We ran r2SCAN on GdAl4 (Imma) and found that its volume per atom is 19.0 Å3/atom.
When CaCu5Sb (P2_1/m) is calculated with r2SCAN, the formation energy from the elements is -0.24 eV/atom.
We ran r²SCAN+rVV10 on demicheleite-(I) (BiSI) (Pnma) and found that its net magnetic moment μ is 0.00 μB/atom.
We ran r²SCAN+rVV10 on CsCuHfBr6 (P1) and found that its net magnetic moment μ is 0.00 μB/atom.
We ran r²SCAN+rVV10 on LaEuAsSe (P4/mmm) and found that its formation energy from the elements is -2.08 eV/atom.
We ran r2SCAN on the (211) surface of antiperovskite Ca3PbO (Pm-3m) and found that its surface energy σ is 0.94 J/m^2.
When Sr in Al4Ga26In6N36 is calculated with HSE06 momentum matrix elements and transition energies, the rate coefficient for radiative electron capture is 0.0868 10⁻¹³ cm³/s.
When a 1 µm AlGa3P4 region doped to a level of 3 × 10¹⁶ per cm³ is calculated with VASP (PBE) (remark: an upper limit), the base-10 logarithm of the tunnel current density at breakdown is -20 A/cm².
When SiAs2 (Pbam) is calculated with HSE06+D3, the formation energy from the elements is -0.08 eV/atom. As measured, SiAs2 (Pbam) has a formation enthalpy of -11.1 kJ/mol, or -0.03835 eV/atom (298 K, direct synthesis drop calorimetry).
We ran G0W0 with the Bethe-Salpeter equation (from r²SCAN) on spinel CdRh2O4 and found that its calculated optical bandgap at the G0W0/BSE level is 1.91 eV, its lowest direct exciton energy (G0W0+BSE) is 1.91 eV and its calculated electron–hole binding energy counted in the optical gap E_opt is 0.26 eV.
When ScTe2 (P-3m1) is calculated with r²SCAN+D4, the net magnetic moment μ is 0.00 μB/atom.
We ran r2SCAN on CaLa2S3F2 (R-3m) and found that its density is 4.55 g/cm³ and its atomization energy per atom is 5.76 eV/atom.
We ran a learned potential, on slabs that it relaxed and DFT didn't on MgF2 (Pnma) and found that its ⟨γ⟩_Wulff (MLIP-relaxed slabs, not DFT-relaxed) is 0.70 J/m^2, its area fraction of the dominant facet family in the Wulff shape (MLIP-relaxed slabs, no DFT relaxation) is 26 %, its equilibrium morphology flatness from MLFF-optimised slabs without DFT re-optimisation is 1.12, its elongation of the Wulff construction from slabs optimized with a machine learning interatomic potential but not with DFT is 1.15 and its Wulff particle sphericity Ψ (surface slabs relaxed by a machine-learning force field, not DFT) is 0.94.
When Na3YBr6 (P2_1/c) is calculated with r²SCAN+rVV10, the net magnetic moment μ is 0.00 μB/atom.
We ran a fit to the RPA's screening (on r²SCAN's bands) on MgAl2Se2S2 (R-3m) and found that its range-separation parameter μ is 1.26 Å⁻¹.
When Na7Lu8AuS16 (C2) is calculated with r2SCAN, the density is 5.36 g/cm³, the energy relative to the most stable decomposition products is 25 meV atom⁻¹ and the atomization energy per atom is 4.91 eV/atom.
When CrVO4-type InPO4 (gap: HSE06, wavelength: 589, thickness: 500) is calculated with r²SCAN with independent particles and HSE06's gap, the polarization anisotropy of the absorption onset is 0.55 eV, the optical absorption coefficient α at 589 nm is 0.00 per μm, the IPA optical dielectric constant is 2.91 and the Abbe number is 63.0.
We ran r2SCAN on RhTaO4 (Cmmm) and found that its formation energy from the elements is -2.14 eV/atom.
We ran r2SCAN on KIr3Ga2 (P6/mmm) and found that its volume per atom is 17.6 Å3/atom.
We ran r²SCAN+rVV10 on YOF (P-3m1) and found that its volume per atom is 13.2 Å3/atom. As measured, YOF (R-3m) has a volume of 13.10 Å³/atom (diffraction).
We ran VASP (PBE, rigid bands) on H|Si1Ge1|CN at +2% strain with 20×10¹² electrons per cm² and found that its band gap change due to the Stark effect is -53 meV and its capacitance-equivalent thickness t_CET is 1.74 nm.
We ran our DFT code (r²SCAN) on CuAlO2:Mg ([Mg] = 10^19.6 cm⁻³, growth temperature 350 °C, anion share 1, Cu share 1) and found that its decimal logarithm of the hole number density per cubic centimetre is 17.10, its acceptor ionization energy is 0.541 eV and its dopant supersaturation is -0.364 eV.
We ran VASP (LDA) on 15 nm As-doped Si (6×10²⁰ cm⁻³) on B-doped Si (3×10¹⁸ cm⁻³) after annealing at 1250 °C for 0.2 s with 0.5 times the interstitial concentration and found that its drive-in distance is 15.3 nm, its sheet resistance is 275 Ω/sq, its junction abruptness is 1.78 nm/decade and its surface concentration of electrically active dopant is 20.5 10¹⁹ cm⁻³.
When cubic K2Sn2O3 is calculated with HSE06, the calculated smallest valence-to-conduction band separation at the same k-point is 1.89 eV.
We ran HSE06 on Ag3RhBr6 (P2_1/c) and found that its calculated bandgap energy is 2.11 eV.
When a ZnTe(110) slab is calculated with DD-RSH-CAM, with the vacuum from r²SCAN, the IP (DD-RSH-CAM) is 5.88 eV and the EA (DD-RSH-CAM) is 3.26 eV. In experiments on it, the ionisation energy is 5.76 eV ((110) face). In experiments on ZnTe (cubic, F-43m), the electron affinity is 3.5 eV.
When Nd4PO4Cl (P-3m1) is calculated with r2SCAN (remark: 4f moments left out), the net magnetic moment μ is 0.00 μB/atom.
We ran our DFT code (LDA) on Ir in contact with BaZrO3 having BO2 termination, a strain of −1.5% and a near-surface region containing Ti and found that its dead-layer EOT is 0.401 Å of SiO₂ and its W_sep is 3.90 J/m^2.
We ran r2SCAN on a marcasite FeS2(101) slab (ISPIN = 1) and found that its surface energy σ is 0.99 J/m^2.
We ran our DFT code (r²SCAN) on InAs with 47% GaAs, doped with 10^19.3 cm⁻³ Zn, grown at 500 °C with anion share 0.55 (remark: in holes, at the solubility limit) and found that its doping limit in cm⁻³ (log10) is 20.07.
When RaBeSe2 (P21/c) is calculated with r²SCAN+rVV10, the density is 6.05 g/cm³, the energy relative to the most stable decomposition products is 46 meV atom⁻¹ and the atomization energy per atom is 4.29 eV/atom.
We ran r²SCAN ΔSCF with a full core hole on the NC–Si–Si–F dimer with S inserted into the dimer bond (+2% applied strain) and found that its shift of the nitrogen 1s core level is -1.22 eV and its right-atom Si 2p BE shift is 1.27 eV.